crystal; symmetry; system; functional; remark; result; experiment
La3Te2S; I4/mmm; -; WC; -; volume per atom 30.1 Å^3/atom; -
CdZnW2O8; P2; neutral W vacancy (4-fold site), 24-atom cell; HSE06@PBE; -; "computed largest spacing between adjacent energy levels near the Fermi level 4.570 eV; computed highest occupied to lowest unoccupied eigenvalue gap 4.570 eV"; -
trigonal MnNbAs2 (manganese niobium arsenide); P-3m1; (11-20) surface, 3.4 Å thin film; DFT-PBEsol; -; "DOS near EF (about ±0.2 eV) 0.519 states/eV per atom; near-EF spin polarization -26.75 %; maximum site-projected spin moment 3.291 μ_B"; -
gamma-CuTi; -; neutral Ti antisite on the Cu site (Ti_Cu), 32-site supercell; DFT-PBEsol; -; DOS near EF (about ±0.4 eV) 0.785 states/eV per atom; -
tetragonal ordered AlSb0.5As0.5; P-4m2; neutral vacant Sb site (Va_Sb), relative to the pure elements, supercell of 32 atoms; MACE-MPA-0 (machine-learned potential); -; E_form 2.51 eV; -
rhombohedral Au2In3Sb (gold indium antimonide); R3m; Zn substitutional on In (Zn_In) (site 1 of 3), 1 of 12 replaced; DFT-PBEsol; doubtful; DOS near EF (about ±0.4 eV) 0.325 states/eV per atom; -
orthorhombic PdSeS; P212121; -; DFT-PBEsol; -; computed highest occupied to lowest unoccupied eigenvalue gap 0.000 eV; -
triclinic ordered Mg2Cd0.5Zn0.5As2; P1; neutral Zn antisite on the As site (Zn_As) (next to 1 Cd and 6 Mg), relative to the pure elements, supercell of 30 atoms; DFT-PBEsol; -; E_form 2.62 eV; -
monoclinic ordered Ge2.5Si0.5N4; Pm; In substitutional on Ge (In_Ge) (site 1 of 5), 1 of 10 replaced; MACE-MPA-0+D3(BJ) (machine-learned potential); -; energy of substitution 2.32 eV; -
monoclinic AgAl3 intermetallic; C2/m; (001) surface, 9.9 Å thin film; DFT-PBE; doubtful; DOS near EF (about ±0.2 eV) 0.367 states/eV per atom; -
monoclinic ordered Ge0.9Si0.1; Cm; neutral vacant Ge site (Va_Ge) (site 5 of 9), 30-site supercell; DFT (LDA); -; maximum site-projected spin moment 0.000 μ_B; -
orthorhombic ordered Sn0.75Si0.25O2; Immm; -; rigid-ion Morse (force field); -; "Hill shear modulus 114.5 GPa; Young's modulus (Voigt–Reuss–Hill average) 294.0 GPa; highest zone-center phonon frequency of the computed cell 931.7 cm^-1; E_mix (ref. SnO2 and SiO2, both P42/mnm) 75.82 meV per atom; Poisson's ratio (Voigt–Reuss–Hill average) 0.283; polycrystalline longitudinal elastic wave velocity vl 7.688 km/s"; -
orthorhombic VTi3Si4 (vanadium titanium silicide); Pmmm; Ta substitutional on Ti (Ta_Ti) (site 3 of 3), 1 of 12 replaced; DFT-r2SCAN; -; DOS near EF (about ±0.4 eV) 0.573 states/eV per atom; -
monoclinic La3Al11 intermetallic; C2/m; neutral vacant Al site (Va_Al) (12-fold site), 28-site supercell; DFT-PBEsol; -; DOS near EF (about ±0.4 eV) 0.351 states/eV per atom; -
orthorhombic ThPd intermetallic; Pnma; (001) surface, 8.7 Å thin film; DFT-r2SCAN; -; specific surface energy 1.45 J/m^2; -
WMoN2; P63/mmc; Zr substituting for W, 1 in 8; DFT (LDA); -; DOS near EF (about ±0.4 eV) 0.404 states/eV per atom; -
gamma-tritin tetranitride; -; -; DFT-PBE; -; computed highest occupied to lowest unoccupied eigenvalue gap 0.034 eV; -
tetragonal Co3NiSi8 (cobalt nickel silicide); I4/mmm; neutral Co self-interstitial (Co_i), 24-site supercell; DFT-PBEsol; -; largest host-atom relaxation distance 0.108 Å; -
cubic boron monophosphide; -; (110) surface, 6.4 Å thin film; DFT-HSE06; -; computed lowest direct bandgap 2.357 eV; BP (F-43m): smallest direct gap 4.25 eV (film, photo- and electroreflectance)
cubic KNaSe (potassium sodium selenide); F-43m; P substitutional on Se (P_Se), 1 of 8 replaced; HSEsol; -; "computed largest spacing between adjacent energy levels near the Fermi level 1.613 eV; computed highest occupied to lowest unoccupied eigenvalue gap 0.000 eV; net spin magnetisation per cell 1 μ_B; maximum site-projected spin moment 0.657 μ_B"; -
monoclinic ordered GeS0.5Se0.5; P21/m; -; DFT-r2SCAN; -; orientationally averaged effective hole mass (harmonic average) 0.453 m₀; -
alpha-platinic oxide; P-3m1; atomically thin sheet, 1-layer slab; PBE+D3(BJ); -; energy of cleavage 0.47 J/m^2; -
dhcp gold; -; (0001) surface, 7.2 Å thin film; DFT-PBEsol; -; electron work function 5.31 eV; Au (Fm-3m): work function 5.2 eV (UPS)
BiSc2N3; Immm; (010) surface, 4.8 Å film; DFT-PBE; -; computed electronic band gap 1.71 eV; -
trigonal Cd2AsCl; P3m1; -; DFT-PBEsol; -; volume per atom 28.7 Å^3/atom; -
orthorhombic ordered PtGe0.5Si0.5; Pmn21; -; PET-OMat-S (machine-learned potential); -; volume per atom 16.1 Å^3/atom; -
orthorhombic Co4Pd intermetallic; Immm; (010) surface, 7.1 Å thin film; EAM (force field); -; specific surface energy 1.98 J/m^2; -
rhombohedral ordered Al1.5In0.5O3; R3; -; DFT-PBE; doubtful; orientationally averaged effective hole mass (harmonic average) 2.496 m₀; -
tetragonal CrFeAs (chromium iron arsenide); P4/nmm; -; MACE-MPA-0 (machine-learned potential); -; volume per atom 13.1 Å^3/atom; -
cubic aluminium nitride (AlN); F-43m; -; HSE06@PBE; -; computed electronic band gap 4.61 eV; band gap 5.4 eV (zincblende, 298 K)
hexagonal hafnium(III) nitride (HfN); P63/mmc; (10-10) surface, 5.4 Å thin film; DFT-PBE; doubtful; electron work function 3.77 eV; HfN (Fm-3m): work function 3.7 eV
2H-CdI2; P-3m1; -; PBE+D3(BJ); -; average electron effective mass 0.45 m₀; -